Simulation summary

Formula, Symmetry, Case, Functional, Remark, Result, experimental value
Zn5SSe4, I4/mmm, -, BEEF-vdW, -, calculated band gap 0.0 eV, "ZnS0.2Se0.8 (P63mc): band gap 2.84 eV (nanostructure, UV-vis absorption edge)"
rhombohedral ScRbC2O6, "R-3, no. 148", -, DFT (r2SCAN), doubtful, m_h* (harmonic average over directions) 3.508 m_0, -
rhombohedral ordered Ge0.6Si0.4, "R-3m, no. 166", +1.5% biaxial strain in the (0001) plane, DFT (r2SCAN), -, V/N 22 Å³/atom, -
orthorhombic NiIr2La2, "Immm, no. 71", -, DFT (LDA), doubtful: it includes the strain energy of another functional's geometry, heat of formation -0.5 eV/atom, -
BaTiSe3, P4mm, -, WC, -, V/N 25 Å³/atom, -
Ta3Ir6CuAu2, Immm, -, DFT (PBEsol), -, K_0 295 GPa, -
trigonal ordered Sn0.25Si0.75, "P3m1, no. 156", -1% uniaxial strain along [0001], DFT (r2SCAN), -, "lowest zone-center optical phonon frequency (negative if imaginary) 71.50 1/cm; mean phonon thermal conductivity κ_ph at a temperature of 300 K 56.41 W/(m K); κ_ph(300 K) perpendicular to the c axis 66.55 W/(m K); c-axis lattice thermal conductivity at 300 K 36.13 W/(m K); mean phonon thermal conductivity κ_ph at 300 K, excluding phonon-isotope scattering 65.18 W/(m K)", -
Bi2SeO6, Ccce, -, evGW@r2SCAN, -, "calculated direct gap E_g,dir 3.929 eV", -
monoclinic ordered Mg0.5Cd0.5Te0.25S0.75, "Cm, no. 8", -, DFT (PBEsol), -, Hill-averaged shear modulus G_H 16.10 GPa; VRH Young's modulus 43.77 GPa; highest Γ-point phonon frequency of the simulation cell 347.9 1/cm; ΔE_mix vs. Cm MgCdS2 and Cm MgCdTe2 29.42 meV atom⁻¹; Poisson's ratio (Voigt–Reuss–Hill average) 0.359; longitudinal sound velocity v_l (polycrystalline) 4.281 km/s, -
Ca3STe2, P-3m1, -, HISS, -, calculated band gap 2.5 eV, -
L12 TiNi3, Pm-3m, -, SevenNet-0 (machine-learned potential), -, "longitudinal sound velocity v_l (polycrystalline) 5.956 km/s; speed of sound (shear waves, polycrystal) 2.734 km/s; Θ_D (elastic) 403.6 K", -
LaPdAs, Cmcm, -, hybrid DFT (HSE06), doubtful: it includes the strain energy of another functional's geometry, heat of formation -1.5 eV/atom, -